Computed values

PBE+D3(BJ) gives TaSnS<sub>3</sub>Se (P3m1, No. 156) a density of 6.123 g/cm³, a mean distance to the nearest neighbour of 2.545 Å, a lattice constant a of 3.540 Å, a lattice constant c of 11.86 Å and a mean distance from the Ta site to its 6 nearest neighbours of 2.508 Å.
GGA-PBEsol predicts that Na<sub>3</sub>Ag<sub>2</sub>F<sub>5</sub> (R-3m, No. 166) has a density of 4.808 g/cm³, a mean distance to the nearest neighbour of 2.322 Å, a lattice constant a of 3.250 Å, a lattice constant c of 43.00 Å and a mean distance from the Ag site to its 6 nearest neighbours of 2.476 Å.
GGA-PBEsol predicts that AgAuS (Pnma, No. 62) has a density of 9.347 g/cm³, a mean distance to the nearest neighbour of 2.398 Å, a lattice constant a of 7.755 Å, a lattice constant b of 4.411 Å, a lattice constant c of 6.999 Å and a mean distance from the Au site to its 3 nearest neighbours of 2.486 Å. As measured, AgAuS (petrovskaite) has a density of 9.44 g/cm³ (X-ray density).
PBE+D3(BJ) predicts that CdCl<sub>2</sub> (P-3m1, No. 164) has a density of 4.074 g/cm³, a mean distance to the nearest neighbour of 2.655 Å, a lattice constant a of 3.856 Å, a lattice constant c of 5.802 Å and a shortest distance from Cd to another atom of 2.655 Å. Experimentally, CdCl2 (rhombohedral, R-3m) has a density of 4.08 g/cm³ (298 K).
PBE+D3(BJ) predicts that SF<sub>4</sub> (P2<sub>1</sub>2<sub>1</sub>2<sub>1</sub>, No. 19) has a density of 2.279 g/cm³, a mean distance to the nearest neighbour of 1.632 Å, a lattice constant a of 4.917 Å, a lattice constant b of 5.454 Å, a lattice constant c of 11.74 Å and a mean distance from the S site to its 5 nearest neighbours of 1.885 Å.
GGA-PBEsol predicts that C (Fd-3m) has a density of 3.552 g/cm³, a mean distance to the nearest neighbour of 1.539 Å, a lattice constant a of 3.555 Å and a mean distance from the C site to its 4 nearest neighbours of 1.539 Å. Experiment gives it a density of 3.51 g/cm³ (diamond, 298 K, type I) and a = 3.567 Å (diamond, 298 K, recovered after high-pressure laser heating, powder XRD).
rev-vdW-DF2 predicts that PbSiAs<sub>2</sub> (R3m, No. 160) has a density of 5.454 g/cm³, a mean distance to the nearest neighbour of 2.475 Å, a lattice constant a of 3.916 Å, a lattice constant c of 26.49 Å and a mean distance from the As site to its first shell of neighbours of 2.449 Å.
GGA-PBE gives Li<sub>2</sub>GaAlGe<sub>2</sub> (P-4m2, No. 115) a density of 3.855 g/cm³ and a mean distance to the nearest neighbour of 2.613 Å.
GGA-PBEsol gives α-WO<sub>3</sub> (P4/nmm, No. 129) a density of 6.903 g/cm³, a mean distance to the nearest neighbour of 1.834 Å, a lattice constant a of 5.332 Å, a lattice constant c of 3.923 Å and a shortest distance from W to another atom of 1.767 Å. Measurements on it find a = 5.25, c = 3.915 Å (tetragonal, above 700 °C). Measurements on WO3 (monoclinic, P21/c) find a density of 7.2 g/cm³.
GGA-PBEsol gives CuScW<sub>2</sub>O<sub>8</sub> (C2/c, No. 15) a density of 7.441 g/cm³, a mean distance to the nearest neighbour of 1.893 Å, a lattice constant a of 9.477 Å, a lattice constant b of 11.51 Å, a lattice constant c of 4.947 Å and a β of the conventional cell of 91.05 °.
DFT-LDA predicts that SnSiSe<sub>4</sub> (P-3m1, No. 164) has a density of 3.024 g/cm³, a mean distance to the nearest neighbour of 2.535 Å, a lattice constant a of 5.642 Å, a lattice constant c of 18.43 Å and a mean distance from the Se site to its first shell of neighbours of 2.619 Å.
GGA-PBE gives CaPd2As2 (I4/mmm) a density of 6.869 g/cm³, a mean distance to the nearest neighbour of 2.681 Å, a lattice constant a of 4.357 Å, a lattice constant c of 10.26 Å and a mean distance from the Ca site to its 16 nearest neighbours of 3.344 Å. When it is measured, a = 4.282, c = 10.088 Å (ThCr2Si2-type, collapsed tetragonal, powder XRD).
GGA-PBEsol predicts that Pd<sub>3</sub>Zn<sub>3</sub>As<sub>2</sub> (Pmm2, No. 25) has a density of 9.216 g/cm³, a mean distance to the nearest neighbour of 2.613 Å, a lattice constant a of 4.556 Å, a lattice constant b of 5.766 Å, a lattice constant c of 4.563 Å and a mean distance from the Pd site to its 12 nearest neighbours of 2.769 Å.
GGA-PBE gives WSe<sub>3</sub> (P6/mmm, No. 191) a density of 5.327 g/cm³, a mean distance to the nearest neighbour of 2.478 Å, a lattice constant a of 9.595 Å, a lattice constant c of 4.934 Å and a mean distance from the Se site to its 2 nearest neighbours of 2.481 Å.
GGA-PBEsol gives PbHfO<sub>2</sub> (R3m, No. 160) a density of 9.574 g/cm³, a mean distance to the nearest neighbour of 2.112 Å, a lattice constant a of 3.536 Å, a lattice constant c of 20.07 Å and a mean distance from the Pb site to its 3 nearest neighbours of 2.681 Å.
GGA-PBE gives rocksalt VC (Fm-3m, No. 225) a density of 5.817 g/cm³, a mean distance to the nearest neighbour of 2.079 Å, a lattice constant a of 4.158 Å and a mean distance from the C site to its 6 nearest neighbours of 2.079 Å. In experiments on it, the density is 5.77 g/cm³ (specific gravity) and a = 4.16 Å.
GGA-PBE gives Ag<sub>2</sub>AuBi (F-43m, No. 216) a density of 12.16 g/cm³, a mean distance to the nearest neighbour of 3.021 Å, a lattice constant a of 6.977 Å and a mean distance from the Ag site to its 8 nearest neighbours of 3.021 Å.
GGA-PBEsol gives GaAlS<sub>3</sub> (R-3c, No. 167) a density of 3.536 g/cm³, a mean distance to the nearest neighbour of 2.258 Å, a lattice constant a of 6.117 Å, a lattice constant c of 16.77 Å and a mean distance from the S site to its 3 nearest neighbours of 2.342 Å.
GGA-PBEsol predicts that Sn<sub>3</sub>SSe<sub>2</sub> (I4/mmm, No. 139) has a density of 5.932 g/cm³, a mean distance to the nearest neighbour of 2.906 Å, a lattice constant a of 4.163 Å, a lattice constant c of 17.64 Å and a mean distance from the Sn site to its 6 nearest neighbours of 2.943 Å.
GGA-PBEsol gives HgMgSeTe (Pmm2) a density of 5.852 g/cm³, a mean distance to the nearest neighbour of 2.662 Å, a lattice constant a of 4.451 Å, a lattice constant b of 4.472 Å, a lattice constant c of 6.151 Å and a mean distance from the Mg site to its 4 nearest neighbours of 2.681 Å.
GGA-PBE predicts that PtCdPb (P-43m, No. 215) has a density of 11.70 g/cm³, a mean distance to the nearest neighbour of 2.862 Å and a lattice constant a of 6.637 Å.
GGA-PBE predicts that GeBiGaTe4 (I-4m2) has a density of 6.384 g/cm³, a mean distance to the nearest neighbour of 2.854 Å, a lattice constant a of 6.129 Å, a lattice constant c of 11.93 Å and a mean distance from the Ga site to its 6 nearest neighbours of 2.966 Å.
GGA-PBE predicts that Ge<sub>5</sub>STe<sub>4</sub> (I4/mmm, No. 139) has a density of 5.794 g/cm³, a mean distance to the nearest neighbour of 2.849 Å, a lattice constant a of 4.192 Å, a lattice constant c of 29.54 Å and a mean distance from the Ge site to its 6 nearest neighbours of 2.964 Å.
DFT-LDA gives LiAlPCl (R3m, No. 160) a density of 1.975 g/cm³, a mean distance to the nearest neighbour of 2.282 Å, a lattice constant a of 4.059 Å, a lattice constant c of 17.74 Å and a mean distance from the Cl site to its 4 nearest neighbours of 2.560 Å.
GGA-PBEsol gives NaSnS<sub>2</sub> (Fd-3m, No. 227) a density of 3.981 g/cm³, a mean distance to the nearest neighbour of 2.752 Å and a lattice constant a of 11.12 Å.
r2SCAN meta-GGA predicts that Li<sub>3</sub>In<sub>2</sub> (R-3m, No. 166) has a density of 4.418 g/cm³, a lattice constant a of 4.729 Å, a lattice constant c of 14.58 Å and a mean distance from the In site to its 14 nearest neighbours of 3.095 Å. In the lab, it shows a = 4.74, c = 14.7 Å (single crystal, single-crystal X-ray diffraction).
GGA-PBEsol gives Mg3In2GeO8 (Cm) a density of 5.085 g/cm³, a mean distance to the nearest neighbour of 1.952 Å, a lattice constant a of 17.00 Å, a lattice constant b of 3.333 Å, a lattice constant c of 5.837 Å and a β of the conventional cell of 96.51 °.
GGA-PBE predicts that TiNbAl<sub>4</sub> (Amm2, No. 38) has a density of 4.281 g/cm³, a mean distance to the nearest neighbour of 2.723 Å, a lattice constant a of 3.982 Å, a lattice constant b of 3.934 Å, a lattice constant c of 12.32 Å and a mean distance from the Nb site to its 12 nearest neighbours of 2.858 Å.
GGA-PBE predicts that GeSn<sub>2</sub>N<sub>4</sub> (I-42d, No. 122) has a density of 6.267 g/cm³, a mean distance to the nearest neighbour of 1.931 Å, a lattice constant a of 7.387 Å, a lattice constant c of 7.110 Å and a mean distance from the Sn site to its 4 nearest neighbours of 2.078 Å.
GGA-PBEsol predicts that YGa<sub>2</sub>N<sub>3</sub> (P-3m1, No. 164) has a density of 6.779 g/cm³, a mean distance to the nearest neighbour of 2.200 Å, a lattice constant a of 3.181 Å, a lattice constant c of 7.556 Å and a mean distance from the Ga site to its 6 nearest neighbours of 2.183 Å.
r2SCAN meta-GGA predicts that GaB<sub>3</sub>P<sub>4</sub> (Cm, No. 8) has a density of 3.455 g/cm³, a mean distance to the nearest neighbour of 2.007 Å, a lattice constant a of 11.17 Å, a lattice constant b of 3.349 Å, a lattice constant c of 5.889 Å and a β of the conventional cell of 99.58 °.
GGA-PBEsol gives Ca<sub>2</sub>MgPdCd (Imm2, No. 44) a density of 4.340 g/cm³, a mean distance to the nearest neighbour of 2.891 Å, a lattice constant a of 4.478 Å, a lattice constant b of 9.038 Å, a lattice constant c of 6.112 Å and a mean distance from the Cd site to its 3 nearest neighbours of 2.865 Å.